crystal, symmetry, system, method, remark, volume [A^3/atom], lab value
HgO, Pm-3m, -, r²SCAN, -, 13.4, HgO (Imm2): volume 16.13 Å³/atom (diffraction)
C₂H₆Cd, P2₁/c, -, r2SCAN+D3(BJ), -, 10.0, "volume 11.16 Å³/atom (150 K, diffraction)"
Hf₂IrGe₂, P4/mbm, -, MACE-MPA-0 (machine-learned potential), -, 17.2, -
silver metasilicate, P2₁2₁2₁, +1.5% (001) biaxial strain, r²SCAN, -, 13.5, unstrained Ag2SiO3 (P212121): volume 13.35 Å³/atom (diffraction)
Pt₃Ni₃GeSi₂, I-4m2, -, GGA-PBEsol, -, 14.2, -
Li₂NbVS₄, P-6m2, -, TM, doubtful: the cell isn't fully relaxed, 14.8, -
ZrTiV₃Ni, R3m, -, r2SCAN+rVV10, -, 14.9, -
Pb₂ZrO₄, I4/mmm, -, DFT-LDA, -, 15.0, -